DFT results

Ta4CN3 in P63/mmc, species: O2 by r2SCAN → exothermicity of the O₂ uptake reaction 7.64 eV per molecule, O₂ mass uptake (step 1) 6.2 %
Mo₂KO₄F₅ in Pnma by HSE06+D3 → average volume per atom 15 A^3/atom
Mo₈GdCa₇Sr₈Ba₈O₄₇N in P1 by r2SCAN → elastic shear modulus 57 GPa, modulus of elasticity 148 GPa
YPt5In2 in I4/mmm by r2SCAN → formation energy from the elements -0.8 eV/atom
Bi₂Ti₅O₄ (bismuth titanium oxide) in I4/mmm by r2SCAN → elastic shear modulus 25 GPa, modulus of elasticity 68 GPa
GaCr₂GeC in P6̄m2 by LDA → theoretical energy band gap 0.0 eV
Ir-Zn-Ga compound Ir₃ZnGa₂ in P3̄m1 by r2SCAN → average volume per atom 14 A^3/atom
CsNaLiSb (cesium sodium lithium antimonide) in Pmn2₁ by r2SCAN+rVV10 → B0 14 GPa
HfGa₂Mg₂Lu₂GeO₁₂ in Ibca by HSEsol → formation energy from the elements -2.8 eV/atom
Sr2Bi in I-42d by r2SCAN → average volume per atom 43 A^3/atom; vs lab value: Sr2Bi (I4/mmm): volume = 36.98 Å³/atom (diffraction)
V₃Al₂CuAg₂O₁₂ in C2/c by r2SCAN+rVV10 → magnetization M 0.0 μ_B/atom
(010)-oriented W₈V₂TiCsSi₂₂N₄₄ surface in Pm by r2SCAN → E_vac − EF 3.3 eV